First-principles data

Calculations on zircon-type lutetium orthovanadate (I4<sub>1</sub>/amd, no. 141) with HSE06, of the electrons alone, at long wavelengths yield a linear birefringence of 0.168 and a refractive index n of 1.958. Calculations on tetragonal lanthanum oxyfluoride (P4/nmm, no. 129) with Boltzmann equation in r2SCAN yield a r2SCAN BTE coherent share of κ<sub>lat</sub> at 300 K of 3.00 %, a highest-to-lowest directional ratio of lattice thermal conductivity κ<sub>l</sub> at 300 K obtained by solving the BTE with r2SCAN force constants of 1.76, a minimum principal component of κ<sub>ph</sub>(300 K) from the BTE at the r²SCAN level of 4.78 W/(m·K), a mean phonon Γ/ω at 300 K (r2SCAN BTE) of 2.40 % and a κ<sub>l</sub>,avg at T = 300 K (r²SCAN) of 7.19 W/(m·K). With r2SCAN, of the electrons alone, at long wavelengths, we obtain for BaSbTe<sub>3</sub> (P2<sub>1</sub>2<sub>1</sub>2<sub>1</sub>, no. 19) a linear birefringence of 1.380 and a refractive index n of 4.270. Experiment gives MnTiO3 (R-3) a volume of 10.89 Å³/atom (diffraction). With r2SCAN+U, we obtain for manganese titanate-I a volume per atom of 10.9 Å3/atom. With DFT (r2SCAN), we obtain for double perovskite tricalcium tungstate a bulk modulus K of 131 GPa. With r2SCAN with the gap of HSE06, with independent particles, we obtain for ScInO<sub>3</sub> (R-3, no. 148) a k (film, λ = 365 nm) of 0.00 and a n (film, λ = 365 nm) of 2.11. Calculations on HgZnO2 (R-3m) with an optimally tuned hybrid with spin-orbit coupling yield a theoretical energy gap of 2.38 eV. Calculations on ordered GeTe<sub>0.25</sub>S<sub>0.75</sub> (P-1, no. 2) (gap: HSE06, wavelength: 589, thickness: 500) with r2SCAN+rVV10 with independent particles and HSE06's gap, where absorption reaches 1 per μm (remark: by direct transitions alone, 0.13 eV above the indirect gap) yield an absorption onset (α = 1 μm⁻¹) of 1.49 eV. With r2SCAN+rVV10, we obtain for Pd<sub>2</sub>InSe<sub>3</sub> (P-3m1, no. 164) a magnetization M of 0.00 μ_B/atom. Calculations on TiW<sub>2</sub>Ge<sub>6</sub>(100) surface (C222, no. 21) with DFT (r2SCAN) yield a work function Φ of 4.27 eV. Calculations on La<sub>2</sub>Zn<sub>3</sub>Al<sub>6</sub>(0001) surface (P-62m, no. 189) with DFT (r2SCAN) yield a surface energy of 1.30 J m-2. Calculations on AgZn<sub>2</sub>F<sub>5</sub> (Cmcm, no. 63) with r2SCAN0 yield a magnetization M of 0.00 μ_B/atom. Calculations on Ba7Nb4MoO20 (P3m1) with r2SCAN+rVV10 yield an E<sub>f</sub> of -3.17 eV/atom. As measured, SrZnO2 (Pnma) has a band gap of 3.95 eV (nanostructure, optical absorption edge). Calculations on strontium zinc oxide (Pnma, no. 62) with DD-r2SCANH with spin-orbit coupling yield a theoretical energy gap of 5.06 eV. With r2SCAN+rVV10, we obtain for magnesium cyanamide (R-3m, no. 166) a crystal density of 2.48 g/cc, an energy relative to the most stable decomposition products of -324 meV atom⁻¹ and a cohesive energy E<sub>c</sub> of 5.57 eV/atom. Calculations on SrZnCo(PO<sub>4</sub>)<sub>2</sub> (P-1, no. 2) with r2SCAN+U yield an E<sub>f</sub> of -2.51 eV/atom.